According to PBEsol, orthorhombic TiSiO4 (Cmmm) (remark: doubtful) has a static dielectric constant of 102.5. In the lab, Ti0.5Si0.5O2 (alloy) shows a static permittivity of 23 (sol-gel film calcined at 600 C, 0.5 kHz to 13 MHz, approximate).
According to LDA, a nanosheet of 1T-HfS2 (P-3m1) (1 layer) has a cleavage energy of 0.20 J/m2.
At the HSE06@PBE level, orthorhombic GeSiO4 (C222_1) shows a calculated smallest valence-to-conduction band gap at the same k-point of 6.302 eV.
According to PET-OMat-S+D3(BJ) (machine-learned potential), a nanosheet of 3R-WS2 (3 layers) has a cleavage energy of 0.54 J/m2.
According to r²SCAN, the (110) surface of Li2PdAl (F-43m) (6.5 Å film) has a vacuum work function of 3.64 eV.
According to HSE06@PBE, a nanosheet of hexagonal MoSeTe (P6_3mc) (3 layers) has a calculated smallest valence-to-conduction band gap at the same k-point of 0.614 eV.
At the PBEsol level, Ti4CN3 (R-3m) shows a D(E) averaged from about 0.4 eV below to about 0.4 eV above E_F of 0.359 states/eV per atom.
At the r²SCAN level, the hcp Ru (0001) surface (10.7 Å film) shows a calculated E_g of 0.00 eV. When bulk Ru (P63/mmc) is measured, the band gap is 0 eV (a metal, no gap).
At the r²SCAN level, C substituting for P (next to 4 Ga) in Ga3AlP4 (P-4m2) (1 in 16) shows a calculated maximum gap around the Fermi energy of 1.732 eV and a calculated gap between the highest occupied and lowest unoccupied levels of 0.000 eV.
At the LDA level, SnGeSi2O8 (P-1) (remark: doubtful: it includes the strain energy of another functional's geometry) shows a formation energy of -2.51 eV atom⁻¹.
At the PBEsol level, a neutral Os vacancy in CsOs2O6 (Fd-3m) (36-atom cell, from the pure elements) shows a formation energy of 4.20 eV.
According to r²SCAN, orthorhombic Pb2HfTiO6 (Pmm2) has a calculated maximum gap around the Fermi energy of 2.708 eV and a calculated gap between the highest occupied and lowest unoccupied levels of 2.708 eV.
According to PBE, the hexagonal LiAuSn (10-10) surface (P6_3/mmc) (12.3 Å film) has a nearest-neighbor distance averaged over all atoms of 2.823 Å, a vertical distance between the film's topmost and bottommost nuclei of 11.06 Å and a smallest interatomic separation of 2.678 Å.
According to MACE-MPA-0 (machine-learned potential), the (110) surface of Li2ZnGe (F-43m) (6.5 Å film) has a surface formation energy of 0.67 J/m2.
At the PBEsol level, the TiAl3-type VPt3 (100) surface (7.7 Å film) shows a calculated E_g of 0.00 eV.
According to PET-OMat-S (machine-learned potential), monoclinic HfZrN2 (P2/m) has a volume of 11.9 Å^3/atom.